Calculated properties

When triclinic C18H6F18N2 [P-1] is calculated with HSE, the computed band gap is 3.99 eV. When FrAu3Se2 [P-3m1] is calculated with HSE, the computed band gap is 2.57 eV. We ran HSE on monoclinic BaAgS2O8 [C2/m] and found that its computed band gap is 2.23 eV. We ran HSE on LT-zirconium(IV) molybdate and found that its computed band gap is 4.63 eV. We ran HSE on monoclinic C3H3N5O4 [P21/c] and found that its computed band gap is 4.33 eV. When orthorhombic La-Y-Mg-Ir compound LaY2Mg3Ir3 [Amm2] is calculated with r²SCAN, the computed band gap is 0.00 eV. When orthorhombic barium silver iodide (Ba4AgI5) [Immm] is calculated with HSE, the computed band gap is 0.00 eV. We ran r2SCAN+U on Ca2VO4 [Pbam] and found that its computed band gap is 1.58 eV. We ran r²SCAN on tetragonal Ta-Ni-Pt compound TaNi3Pt4 [I4/mmm] and found that its computed band gap is 0.00 eV. When K2SbO2(PO4) [Pnma] is calculated with HSE, the computed band gap is 4.62 eV. We ran HSE on orthorhombic silver indium tin selenide (AgInSnSe4) [Imma] and found that its computed band gap is 0.62 eV. In experiments on AgInSnSe4 (tetragonal), the band gap is 0.94 eV. We ran r²SCAN on trigonal lithium yttrium copper arsenide (LiYCu2As2) [P-3m1] and found that its computed band gap is 0.00 eV. We ran r²SCAN on tetragonal Y-Ir-Zn compound Y5Ir2Zn [I4/mcm] and found that its computed band gap is 0.00 eV. We ran HSE on tetragonal copper mercury manganese selenide (Cu2HgMnSe4) [I-42m] and found that its computed band gap is 0.00 eV. When KEuPSe4 [Pnma] is calculated with HSE, the computed band gap is 1.56 eV. Measurements on KEuPSe4 (P21/m) find an optical gap of 1.88 eV (at an unstated temperature). We ran HSE on monoclinic chromium uranium sulfide (CrU2S6) [P21/c] and found that its computed band gap is 0.00 eV. We ran GW (G0W0@r2SCAN) on rhombohedral magnesium iron ruthenium oxide (Mg2FeRuO6) [R3] and found that its computed band gap is 1.87 eV. We ran HSE on cubic K3PS3 [P213] and found that its computed band gap is 3.57 eV. We ran r²SCAN on AgIrS2 [P63/mmc] and found that its computed band gap is 1.07 eV. When NaAcSe2 [I41/amd] is calculated with HSE, the computed band gap is 3.05 eV. We ran HSE on tetragonal SnAgBaNaSe4 [I-4] and found that its computed band gap is 1.67 eV. When monoclinic Sr-Ag-Ga compound Sr2AgGa2 [C2/m] is calculated with r²SCAN, the computed band gap is 0.00 eV. When monoclinic zirconium vanadium telluride (Zr3VTe8) [C2/m] is calculated with HSE, the computed band gap is 0.00 eV. We ran HSE on cubic ytterbium vanadium oxide (Yb2V2O7) [Fd-3m] and found that its computed band gap is 2.05 eV. When Ba3Lu2Zn5O11 [F-43m] is calculated with HSE, the computed band gap is 3.94 eV. We ran HSE on monoclinic HfTl2Si2O7 [P21/m] and found that its computed band gap is 5.00 eV. When tetragonal potassium strontium vanadium oxide (K2SrV4O12) [P4/nbm] is calculated with HSE, the computed band gap is 4.60 eV. When double perovskite WMgGdNaO6 is calculated with HSE, the computed band gap is 4.99 eV. When Zr4AlGe [I422] is calculated with r²SCAN, the computed band gap is 0.00 eV. When monoclinic barium copper vanadium sulfide (Ba2Cu3VS6) [C2/c] is calculated with HSE, the computed band gap is 1.55 eV. We ran HSE on cubic francium manganese fluoride (Fr2MnF6) [Fm-3m] and found that its computed band gap is 5.43 eV. When tetragonal protactinium platinum copper silicide (PaPtCuSi2) [I-4m2] is calculated with HSE, the computed band gap is 0.00 eV.